ordered Zn0.5Hg0.5S0.5Se0.5 in #9 by PBEsol => formation energy -0.47 eV per atom
BaPd2P2 in #123, on the lattice of CaPd2P2 by PBEsol => phonon-induced electrical resistivity parallel to the basal plane at room temperature 35.05 micro-ohm cm, c-axis ρ_e-ph at room temperature 30.43 micro-ohm cm, electron-phonon mass enhancement parameter λ 1.075, electron mean free path at room temperature 10.51 nm
In2S3 (indium sulphide) in #60 by MACE-MPA-0 (machine-learned potential) => cell volume per atom 22.1 A^3/atom; vs experiment: In2S3 (R-3c): volume = 21.83 Å³/atom (diffraction)
Al2B3P4N in #160 by optB88-vdW (remark: doubtful: it includes the strain energy of another functional's geometry) => formation energy -0.11 eV per atom